DFT results

SOGGA predicts that rhombohedral Zr$_2$FeAl$_3$ (R-3m, #166) (ferromagnetic alignment) has a N(E) within ~0.4 eV of E$_F$ of 0.948 states/eV per atom, a degree of spin polarisation around E$_F$ of -8.48 % and a maximum site-projected spin moment of 1.777 Bohr magnetons.
DFT-r2SCAN predicts that BaSrCrSnO6 (F-43m) (+3% biaxial strain in the (001) plane) has a N(E) within ~0.2 eV of E$_F$ of 0.398 states/eV per atom, a degree of spin polarisation around E$_F$ of 100 %, a maximum site-projected spin moment of 2.122 Bohr magnetons, a strain-induced change in total energy of 18.09 meV atom⁻¹ and an avg. in-plane stress (+ = tension) of 8.083 GPa.
HSE06+D3(BJ) gives Po3Sb2 (R-3m) (remark: doubtful: it includes the strain energy of another functional's geometry) a formation energy from the elements of 0.0 eV atom⁻¹.
DFT-r2SCAN predicts that tetragonal La$_2$MnAlO$_6$ (P4/mmm, #123) has a N(E) within ~0.2 eV of E$_F$ of 0.158 states/eV per atom, a degree of spin polarisation around E$_F$ of 100 % and a maximum site-projected spin moment of 3.442 Bohr magnetons.
LDA+U predicts that cubic nickel(III) fluoride (NiF$_3$) (Pm-3m, #221) (at the lattice parameters of TiF$_3$) has a magnetic moment per atom of 0.3 Bohr magnetons per atom.
DFT-HSE06 predicts that Pd3In2Sn3 (R-3m) has a mean atomic volume of 21 Å³ per atom.
DFT-HSE06 predicts that monoclinic K$_6$Na$_6$BiSb$_3$ (Cm, #8) has a calculated E$_g$ (direct) of 0.722 eV.
SevenNet-l3i5 (machine-learned potential) predicts that orthorhombic SrCu$_3$InSe$_4$ (Ama2, #40) has a bulk modulus B$_0$ of 48 GPa.
DFT-HSE06 gives Hg2Cd4S3Se3 (P3m1) a mean atomic volume of 27 Å³ per atom.
DFT-r2SCAN gives tetragonal Cr$_2$TeO$_6$ (P4$_2$/mnm, #136) (ferromagnetic (100) planes stacked antiferromagnetically) a maximum site-projected spin moment of 2.802 Bohr magnetons and a ΔE vs. ferromagnetic start of -22.29 meV per Cr atom. As measured, Cr2TeO6 (P42/mnm) has an ordered moment of 2.45 μB (powder, for Cr, 4.2 K, neutron diffraction).
DFT-r2SCAN predicts that orthorhombic Rb$_2$Ag$_2$HfO$_4$ (C222, #21) has a ρ of 5.494 g/cm3, an average nearest-neighbor distance ⟨d$_{NN}$⟩ of 2.310 Å, an a-axis length of 5.647 Å, a cell parameter along the b axis of 11.98 Å, a unit cell dimension c of 5.621 Å and an average distance from the O site to its 3 nearest neighbors of 2.231 Å.
sX-LDA gives Li2RaPbSe4 (I-42m) a calculated E$_g$ (direct) of 1.301 eV and a direction-averaged hole mass m$_h$ (harmonic mean) of 0.727 m₀.
BEEF-vdW gives monoclinic GaAlNSb (Cm, #8) (Cm configuration, 58% heteroatomic pairs) (remark: doubtful: a label or description may not fit the structure that was computed) a N(E) within ~0.4 eV of E$_F$ of 0.185 states/eV per atom.
AM05 gives cubic NbV$_4$Ni (F-43m, #216) a N(E) within ~0.2 eV of E$_F$ of 1.408 states/eV per atom.
DFT-r2SCAN gives hexagonal Cr$_4$NiGaC$_2$ (P-6m2, #187) (uniaxial [11-20] strain of +1.5%) a calculated E$_g$ of 0.0 eV.
DFT-PBEsol predicts that tetragonal tristrontium aluminate (Sr$_3$Al$_2$O$_6$) (I4/mmm, #139) has a m$_e$* of 0.55 m₀.